First-principles data

CsCu2F3 in Cmcm | DFT (PBEsol) | theoretical density: 5.333 g/cm3 | average nearest-neighbor distance ⟨d_NN⟩: 2.157 Å | lattice parameter a: 5.750 Å | unit-cell edge length b: 13.41 Å | lattice parameter c: 5.118 Å | d_avg (F site to first-shell neighbours): 2.149 Å
K2MgCoF6 in P4/mmm | PBE+U | largest atomic spin magnetic moment: 2.760 Bohr magnetons
NaLaZr2O6 in Cm | DFT (PBE) (remark: doubtful: it includes the strain energy of another functional's geometry) | ΔH_f: -3.2 eV per atom
gallium aluminum nitride Ga2AlN3 in No. 156, at 9 GPa | PBEsol+D3 | calculated band gap: 2.7 eV; vs lab value: Ga2AlN3 (alloy, P63mc): band gap = 4.09 eV (film, photoluminescence peak)
fluorite hafnium dioxide | PBE0@PBE | calculated band gap: 6.3 eV; vs lab value: HfO2 (monoclinic, P21/c): band gap = 6.0 eV (approximate)
NaNbSeS in P-6m2, -2.25% uniaxial strain along [0001] | DFT-LDA | electron effective mass m*: 0.54 mₑ
indium gallium aluminum sulfide In2GaAlS6 in No. 187 | DFT (PBE) | calculated E_g^dir: 0.190 eV
PbGeCS in No. 156, -0.5% biaxial strain in the (0001) plane | PBE+D3(BJ) | energy difference ΔE with respect to the unstrained lattice: 0.838 meV atom⁻¹ | mean biaxial stress (tension positive): -1.220 GPa